First-principles data

Q: What does PET-OMat-S (machine-learned potential) give for Ti2WN3 in P-3m1?
A: The average volume per atom is 9.8 Å^3/atom.

Task: estimate the DFT-r2SCAN result for PbSi4CGe4 in Imm2 ((001) biaxial strain, ε∥ = +3%, ε⊥ = 0).
Answer: E(ε) − E(0) 20.68 meV/atom and average in-plane stress (tensile positive) 5.093 GPa

Q: What does DFT-PBEsol give for RbPb2I5 in I4/mcm?
A: The ΔEf is -1.04 eV/atom.

Q: What does r2SCAN+rVV10 give for Mg2CdHg3O6 in R3?
A: The average volume per atom is 15.0 Å^3/atom.

Q: What does MS2 give for MgAgP2 in P-6m2 (at p = 6 GPa)?
A: The density of states within about 0.2 eV of the Fermi energy is 0.348 states/eV per atom and the mean Fermi speed is 8.175 10⁵ m/s.

Task: estimate the PET-OMat-S (machine-learned potential) result for PbSi2C2Sn in P3m1 (remark: without LO-TO splitting).
Answer: highest-frequency Γ mode without LO–TO splitting 834 cm-1

Q: What does DFT-PBEsol give for HfWO5 in C2 (at 8 GPa)?
A: The average volume per atom is 11.4 Å^3/atom.

Task: estimate the MACE-MPA-0 (machine-learned potential) result for hexagonal gadolinium oxide in P-3m1.
Answer: lowest optical-branch frequency at the BZ center (negative for an imaginary mode) 90.89 cm-1

Task: estimate the DFT (LDA) result for GeSi8C in Imm2 (+2.25% shear strain between [010] and [100]).
Answer: E(ε) − E(0) 1.423 meV/atom and stress in shear 1.176 GPa

Task: estimate the DFT-PBEsol result for V2AsPO8 in I-4.
Answer: maximum atom-resolved spin moment 1.726 Bohr magnetons

Task: estimate the DFT-PBE result for Au9InSn2 in P2.
Answer: density of states within about 0.4 eV of the Fermi energy 0.293 states/eV per atom

Q: What does PET-OMat-S (machine-learned potential) give for ZnMnTe2 in R3m (remark: not the ground state)?
A: The average volume per atom is 30.9 Å^3/atom.

Q: What does DFT-PBE give for ScFe3Mn3Sn6 in P6mm (-0.75% (0001) biaxial strain)?
A: The ε⊥ (normal to the (0001) plane) is 0.317 %.

Task: estimate the DFT-PBEsol result for SiCO4 in P6_3mc.
Answer: unit cell dimension a 4.857 angstrom, unit cell dimension c 7.919 angstrom, ρ 2.137 g/cm^3 and average nearest-neighbor distance 1.406 angstrom

Task: estimate the DFT-PBEsol result for LaRh3 in R-3m (at p = 12 GPa).
Answer: average volume per atom 16.5 Å^3/atom
In experiments on LaRh3 (R-3m) at ambient pressure, the volume is 18.06 Å³/atom (diffraction).

Q: What does HSE06@PBE give for MgSn3O4 in Pm (at p = 2 GPa)?
A: The theoretical minimum direct band gap is 1.617 eV.

Q: What does PET-OMAD-S (machine-learned potential) give for Pb2ZrSnO6 in Pmm2 (-0.5% (001) biaxial strain)?
A: The E(ε) − E(0) is 0.521 meV/atom and the average in-plane stress (tensile positive) is -1.187 GPa.

Task: estimate the DFT (LDA) result for NaYBi6 in P4/mmm (uniaxial [001] strain of +0.75%).
Answer: density of states within about 0.2 eV of the Fermi energy 0.470 states/eV per atom, E(ε) − E(0) 0.054 meV/atom and uniaxial stress (+ tensile, − compressive) 0.171 GPa

Q: What does DFT (LDA) give for Ca3ZnO4 in R-3m?
A: The ΔEf is -2.81 eV/atom.

Task: estimate the DFT-PBE result for Ta2CuAl5 in P4/mmm (on the lattice of Mo2CuAl5).
Answer: density of states within about 0.2 eV of the Fermi energy 0.542 states/eV per atom

Task: estimate the DFT-PBE result for InScO3 in R3c (remark: without LO-TO splitting).
Answer: highest-frequency Γ mode without LO–TO splitting 606 cm-1

Task: estimate the DFT-PBEsol result for ordered YNi4Ga0.5Al0.5 in Cmmm.
Answer: unit cell dimension a 4.931 angstrom, b-axis length 8.352 angstrom, unit cell dimension c 7.931 angstrom, ρ 7.565 g/cm^3 and average nearest-neighbor distance 2.481 angstrom

Q: What does DFT-PBEsol give for rutile titanium dioxide in P4_2/mnm?
A: The energy relative to the Pnma phase is -34.75 meV/atom.

Q: What does PET-OMat-S (machine-learned potential) give for KPb2Br5 in I4/mcm?
A: The lowest optical-branch frequency at the BZ center (negative for an imaginary mode) is 19.69 cm-1.

Task: estimate the PET-OMat-S (machine-learned potential) result for B20 PtAl in P2_13.
Answer: ΔEf -1.05 eV/atom
As measured, PtAl (P213) has a formation enthalpy of -199.9 kJ/mol, or -1.036 eV/atom (quoted from the de Boer and Pretorius compilations).

Task: estimate the GW (G0W0 from PBE) result for zinc-blende ZnS in F-43m (+1% uniaxial strain along [110]).
Answer: theoretical band-gap energy 3.08 eV
Experiment gives unstrained ZnS (β, zincblende, F-43m) a band gap of 3.84 eV.

Task: estimate the DFT (LDA) result for bcc molybdenum.
Answer: density of states within about 0.2 eV of the Fermi energy 0.621 states/eV per atom, mean Fermi speed 8.178 10⁵ m/s, Voigt–Reuss–Hill shear modulus 127.8 GPa, Hill-averaged Young's modulus 334.7 GPa, elastic constant C11 513.0 GPa and elastic constant C12 182.5 GPa
Experiment gives Mo (Im-3m) a shear modulus of 125.6 GPa (bcc, polycrystal, 298 K), a Young's modulus of 325 GPa (293 K), a C11 of 460 GPa (single crystal, 293 K, ultrasonic) and a C12 of 176 GPa (bcc).

Task: estimate the rSCAN result for scandium oxysulfide in P6_3/mmc (uniaxial [1-100] strain of +0.5%).
Answer: orientationally averaged effective hole mass (harmonic average) 0.927 m_0

Q: What does rev-vdW-DF2 give for Pt2Mo-type VNi2 in Immm (uniaxial [100] strain of +2%)?
A: The theoretical band-gap energy is 0.00 eV.

Q: What does DFT (LDA) give for Ta2NbN3 in P-6 (-2% (10-10) biaxial strain) (remark: doubtful: the average over energy may be far from the value at the Fermi level itself, and can even change the other way)?
A: The density of states within about 0.2 eV of the Fermi energy is 0.109 states/eV per atom.

Task: estimate the GLLB-SC result for ordered Sc0.25Ga0.5Al0.25N in P-42m.
Answer: average electron effective mass 0.28 m_0

Q: What does rSCAN give for NiAs-type chromium arsenide in P6_3/mmc?
A: The net spin moment is 1.36 Bohr magnetons per atom.
When CrAs (zincblende, F-43m) is measured, the saturation moment per atom is 1.5 μB (film, 300 K, epitaxial on GaAs(001), field in plane, SQUID magnetometry).